Computed values

PBE0@PBE predicts that a 2D form of GaAlTe2 (biaxially strained in plane by -0.8%) has a theoretical E_g (direct) of 3.767 eV.
DFT-PBE predicts that tetragonal Cs3CuF5 (space group P4/mbm) (+3% [110] uniaxial strain, lateral dimensions fixed) has a maximum local spin moment of 0.665 Bohr magnetons, a strain energy per atom of 1.323 meV atom⁻¹ and a stress along the uniaxial loading direction (positive for tension) of 0.865 GPa.
SevenNet-0+D3(BJ) (machine-learned potential) gives beta-InSe (space group P63/mmc) (remark: without LO-TO splitting) a highest-frequency Γ mode without LO–TO splitting of 236 cm⁻¹. As measured, it has a highest zone-centre phonon of 227 cm⁻¹ (micro-Raman at room temperature).
DFT-PBE predicts that Ni3Sb (space group Fm-3m) (on the lattice of Ni3Al) has a near-Fermi-level density of states (DOS, window half-width ≈ 0.2 eV) of 0.545 states/eV per atom, an average electron speed at the Fermi level of 6.041 10⁵ m/s and a maximum local spin moment of 0.000 Bohr magnetons.
DFT-PBE predicts that tetragonal PdNiZn2 (space group P4/mmm) (+1.6% uniaxial strain parallel to [110]) has a lattice parameter a of 3.060 Å, a unit-cell edge length c of 5.716 Å, a density of 9.179 g/cm³, a mean distance to the closest neighbouring atom of 2.554 Å, a shortest Pd–X distance (X in the first shell) of 2.637 Å and a maximum first-shell Pd–neighbour separation r_max of 3.060 Å.
DFT (LDA) gives triclinic ScAlGa6O12 (space group P1) a theoretical E_g (direct) of 2.486 eV.
DFT-PBE predicts that rhombohedral ScIn2GaO6 (space group R3) (-1.2% equibiaxial strain in (0001)) has a strain energy per atom of 3.975 meV atom⁻¹ and an average in-plane normal stress (+ tensile, − compressive) of -4.120 GPa.
DFT (LDA) predicts that rhombohedral IrCo (space group R-3m) has a lattice parameter a of 2.612 Å, a unit-cell edge length c of 12.32 Å, a density of 17.19 g/cm³, a mean distance to the closest neighbouring atom of 2.548 Å, a shortest Ir–X distance (X in the first shell) of 2.548 Å and a maximum first-shell Ir–neighbour separation r_max of 2.612 Å.